Computed values

GFN1-xTB (tight binding) gives c-BAs (remark: without LO-TO splitting) a highest Γ-point phonon frequency of 703 1/cm. Experimentally, it has a highest zone-centre phonon of 697.7 cm⁻¹ (zinc blende, single crystal, Raman spectroscopy). MACE-MPA-0 (machine-learned potential) predicts that Sn₂PbSrO₆ (Pmm2, orthorhombic) (remark: without LO-TO splitting) has a highest Γ-point phonon frequency of 694 1/cm. GGA-PBEsol gives In2GaP3 (Imm2) (on the lattice of In2GaAs3) (remark: without LO-TO splitting) a highest Γ-point phonon frequency of 306 1/cm. SevenNet-l3i5 (machine-learned potential) predicts that ZrCaSc₂O₆ (R3, rhombohedral) (remark: without LO-TO splitting) has a highest Γ-point phonon frequency of 623 1/cm. GGA-PBEsol gives ZnSiN₂ (R3m, rhombohedral) (remark: without LO-TO splitting) a highest Γ-point phonon frequency of 999 1/cm. r²SCAN predicts that chalcopyrite InAgSe₂ (remark: without LO-TO splitting) has a highest Γ-point phonon frequency of 207 1/cm. In experiments on InAgSe2 (I-42d), the highest zone-centre phonon is 219 cm⁻¹ (single crystal, polarised far-infrared reflectivity at room temperature). vdW-DF-C09 predicts that Ruddlesden-Popper Ba2SnO4 (I4/mmm) (-3.6% biaxial strain in the (001) plane) (remark: without LO-TO splitting) has a highest Γ-point phonon frequency of 764 1/cm. PBE+D3(BJ) predicts that ordered GaSe₀.₅S₀.₅ (P3̄m1, trigonal) (remark: without LO-TO splitting) has a highest Γ-point phonon frequency of 336 1/cm. As measured, GaSe0.5S0.5 (alloy, layered hexagonal, P63/mmc) has a highest zone-centre phonon of 340 cm⁻¹ (Raman spectroscopy). PET-MAD-S 1.6 (machine-learned potential) predicts that NaLuS2 (R-3m) (remark: without LO-TO splitting) has a highest Γ-point phonon frequency of 290 1/cm. SevenNet-0 (machine-learned potential) predicts that ordered Sn₀.₂₅Si₀.₇₅O₂ (P4̄m2, tetragonal) (remark: without LO-TO splitting) has a highest Γ-point phonon frequency of 1171 1/cm. PET-OMat-S (machine-learned potential) gives beta-PtO₂ (Pnnm, orthorhombic) (biaxial ε∥ = -2.4%, (001) plane) (remark: without LO-TO splitting) a highest Γ-point phonon frequency of 703 1/cm. Experiment gives unstrained PtO2 (α, P-3m1) a highest zone-centre phonon of 560 cm⁻¹ (Eg, highest of Raman-active modes only, Raman scattering). GGA-PBEsol predicts that GaYN₂ (R3̄m, rhombohedral) (remark: without LO-TO splitting) has a highest Γ-point phonon frequency of 585 1/cm.